First-principles data

HSE06 hybrid DFT predicts that NiPtAu$_{8}$ (#83) has a bulk modulus of 162 GPa.

SevenNet-0 (machine-learned potential) gives Ga4PAs2Sb (I-4) a bulk modulus of 56 GPa.

PET-OMat-S (machine-learned potential) gives TiRu2RhAl2 (P4mm) a bulk modulus of 194 GPa.

GGA-PBEsol gives Y$_{4}$Se$_{3}$S (#221) a bulk modulus of 91 GPa.

HSE06 hybrid DFT gives BaIn$_{2}$PbCl$_{6}$ (#146) a bulk modulus of 13 GPa.

PET-MAD-S 1.6 (machine-learned potential) gives Ga$_{3}$Al$_{2}$N$_{2}$As$_{3}$ (#119) a bulk modulus of 99 GPa.

PET-OMat-S (machine-learned potential) gives Zr$_{3}$CuAu$_{5}$Al$_{3}$ (#44) a bulk modulus of 128 GPa.

EAM (force field) predicts that PtAuAg2 (P4mm) has a bulk modulus of 129 GPa.

DFT-LDA gives Sr$_{2}$SeI$_{2}$ (#164) a bulk modulus of 21 GPa.

GGA-PBEsol gives RbK2TlI4 (P2/m, monoclinic) a bulk modulus of 13 GPa.

GAM gives Sr$_{4}$BiTe$_{2}$Br (#139) a bulk modulus of 25 GPa.

GGA-PBEsol gives SrIrCoSi$_{2}$ (#119) a bulk modulus of 107 GPa.

PET-OMat-S (machine-learned potential) predicts that NbPtIr$_{4}$ (#216) has a bulk modulus of 270 GPa.

PET-MAD-S 1.6 (machine-learned potential) gives Zn$_{4}$STe$_{3}$ (#156) a bulk modulus of 52 GPa.

GGA-PBEsol gives Ca$_{2}$MgTeO$_{6}$ (#12) a bulk modulus of 132 GPa.

PBE0-1/3 gives LiCuIn$_{2}$Te$_{2}$Se$_{2}$ (#42) a bulk modulus of 42 GPa.

PET-MAD-S 1.6 (machine-learned potential) gives W$_{2}$CuPt (#123) a bulk modulus of 246 GPa.

EAM (force field) predicts that TaCoAl$_{5}$ (#123) (remark: doubtful: it relaxed to a cell whose proportions differ from the given one's by over 8%) has a bulk modulus of 66 GPa.

In the lab, BaTiO3 (rhombohedral perovskite, R3m) shows a bulk modulus of 124 GPa (175 K, high-pressure neutron powder diffraction). PET-OMAD-S (machine-learned potential) predicts that rhombohedral BaTiO$_{3}$ (#160) (pressurized to 8 GPa) has a bulk modulus of 162 GPa.

HSE06 hybrid DFT predicts that Ta$_{3}$HfC$_{4}$ (#47) has a bulk modulus of 324 GPa.

MACE-MPA-0 (machine-learned potential) gives Pd3Se2 (R32) a bulk modulus of 64 GPa.

GGA-PBEsol predicts that ZrTaV2Ge2 (P4mm) has a bulk modulus of 184 GPa.

GGA-PBEsol predicts that ZrNbWN$_{3}$ (#164) has a bulk modulus of 324 GPa.

GGA-PBEsol gives Ba$_{2}$BO$_{3}$Cl (#164) a bulk modulus of 54 GPa.

GGA-PBEsol gives HfZrMoAu (#99) a bulk modulus of 159 GPa.

GGA-PBEsol gives Al$_{4}$CO$_{4}$ (#82) a bulk modulus of 124 GPa.

HSE06 hybrid DFT predicts that VNbC2 (P-6m2) has a bulk modulus of 261 GPa.

GGA-PBEsol predicts that ZrMoN (#129) has a bulk modulus of 263 GPa.

PET-OMat-S (machine-learned potential) predicts that YPtPdIn (#216) has a bulk modulus of 113 GPa.

DFT-LDA gives La$_{3}$CAs (#221) a bulk modulus of 72 GPa.

PET-OMat-S (machine-learned potential) gives TaAgAl (#107) a bulk modulus of 132 GPa.

GGA-PBEsol predicts that Hg$_{3}$S$_{2}$Se (#44) has a bulk modulus of 57 GPa.